{"formula": "Mg2V2IBr7", "sg": "Cm, #8", "xc": "evGW@r2SCAN", "remark": "not the ground state", "calculated bandgap energy [eV]": 4.65}
{"formula": "ordered Ba0.5Ca0.5As6", "sg": "Pm, #6", "xc": "TPSS", "calculated bandgap energy [eV]": 0.00}
{"formula": "CdZn5S6", "sg": "Pmm2, #25", "xc": "mBJ", "calculated bandgap energy [eV]": 3.38}
{"formula": "SrPbO3", "sg": "R-3, #148", "xc": "r2SCAN+rVV10", "calculated bandgap energy [eV]": 1.90, "measured": "SrPbO3 (Pnma): band gap 1.76 eV (optical)"}
{"formula": "Sc2BiSbSe4Te2", "sg": "Cm", "xc": "GW (G0W0@r2SCAN)", "calculated bandgap energy [eV]": 1.32}
{"formula": "K2Sn2PSb", "sg": "P3m1, #156", "xc": "PBEsol", "calculated bandgap energy [eV]": 0.20}
{"formula": "gamma′-Ni3Ga", "xc": "HSEsol", "calculated bandgap energy [eV]": 0.00, "measured": "band gap 0 eV (Cu3Au type, a metal, no gap)"}
{"formula": "BN", "sg": "Fmm2, #42", "xc": "HSE06", "calculated bandgap energy [eV]": 4.69, "measured": "BN (hexagonal, P63/mmc): band gap 6.0 eV (direct)"}
{"formula": "KCoSe2", "sg": "R3m, #160", "xc": "mBEEF", "calculated bandgap energy [eV]": 1.14}
{"formula": "L12 TiAl3", "case": "+1.5% [110]/[001] shear strain", "xc": "TM", "calculated bandgap energy [eV]": 0.00, "measured": "unstrained TiAl3 (phase not stated): band gap 0 eV (metallic, no gap)"}
{"formula": "Rh3Pt", "sg": "I4/mmm", "xc": "HISS", "calculated bandgap energy [eV]": 0.00}
{"formula": "MgZr2Ta", "sg": "Cmmm, #65", "xc": "PBEsol", "calculated bandgap energy [eV]": 0.00}
{"formula": "CTiV", "sg": "P-3m1, #164", "case": "periodic 2/2 multilayer", "xc": "r2SCAN", "calculated bandgap energy [eV]": 0.00}
{"formula": "TiTe2", "sg": "Cm, #8", "xc": "LDA", "calculated bandgap energy [eV]": 0.00, "measured": "TiTe2 (P-3m1): band gap 0 eV (metallic, no gap)"}
{"formula": "τ-MnAl", "sg": "P4/mmm", "xc": "HISS", "calculated bandgap energy [eV]": 0.00}
{"formula": "CH4", "sg": "C2/c, #15", "xc": "non-SCC DFTB+LJ (tight binding)", "calculated bandgap energy [eV]": 20.56}
{"formula": "Ti3MoIr2", "sg": "Cmmm, #65", "case": "ε_biax = +0.5% in the (001) plane", "xc": "r2SCAN+SOC", "calculated bandgap energy [eV]": 0.00}
{"formula": "RbAgMgCl4", "sg": "I4mm, #107", "case": "lattice fixed to that of RbKMgCl4", "xc": "HSE06", "calculated bandgap energy [eV]": 4.13}
{"formula": "Al3Zn5P4", "sg": "Cm, #8", "xc": "optB86b-vdW", "calculated bandgap energy [eV]": 0.00}
{"formula": "La2NbAsO8", "sg": "I-4m2", "xc": "GW (G0W0@HSE06)", "calculated bandgap energy [eV]": 7.05}
{"formula": "Y2Si3", "sg": "Fdd2, #43", "xc": "r2SCAN", "calculated bandgap energy [eV]": 0.00}
{"formula": "Ba2MgS2Br2", "sg": "I4/mmm", "case": "+1% biaxial strain in the (100) plane", "xc": "r2SCAN", "calculated bandgap energy [eV]": 2.91}
{"formula": "Ag3SbSe3", "sg": "R3c", "xc": "GW (G0W0@r2SCAN)", "calculated bandgap energy [eV]": 1.45}
{"formula": "YPd2Ga", "sg": "Fm-3m, #225", "xc": "LDA", "calculated bandgap energy [eV]": 0.00}